DFT results

formula & symmetry & case & functional & remark & result & expt. \\
\hline
indium gallium oxide (InGaO$_{3}$) & C2/m & - & DFT (PBEsol) & - & average volume per atom 11.6 Å^3/atom & InGaO3 (P63/mmc): volume 11.42 Å³/atom (diffraction) \\
WSeS & P$\bar{6}$m2 & - & hybrid DFT (HSE06) & - & theoretical energy gap 1.10 eV & WSeS (P3m1): optical gap 1.89 eV (film, 1 layer, 4 K, reflectance contrast and photoluminescence) \\
alpha-SnCsI$_{3}$ & - & +2% axial strain along [001] at fixed cross-section & hybrid DFT (HSE06) & - & theoretical energy gap 0.85 eV & - \\
intermetallic CeMg & Pm$\bar{3}$m & - & DFT (PBEsol) & doubtful & DOS within ~0.2 eV of E$_{F}$ 3.859 states/eV per atom & - \\
Ni2TmSi2 & I4/mmm, tetragonal & - & DFT (PBE) & - & largest local magnetic moment (spin contribution) 1.412 μB & - \\
ordered Cd$_{0.5}$Hg$_{0.5}$Se$_{0.25}$S$_{0.25}$Te$_{0.5}$ & Pmm2 & -2.25% equibiaxial strain in (010) & PET-MAD-S 1.6 (machine-learned potential) & - & average volume per atom 30.6 Å^3/atom & - \\
ordered CuIn$_{0.5}$Ga$_{0.5}$O$_{2}$ & P$\bar{3}$m1 & +2.4% biaxial strain in (0001), no Poisson relaxation & DFT (PBEsol) & - & mean nearest-neighbour distance 1.917 Å; shortest center-to-vertex distance in the In coordination polyhedron 2.173 Å; distance from In to its farthest first-shell neighbor 2.173 Å & - \\
GaIn$_{5}$N$_{5}$Sb & P3m1 & - & DFT (r2SCAN) & without LO-TO splitting & ω$_{max}$(Γ) 683 cm^-1 & - \\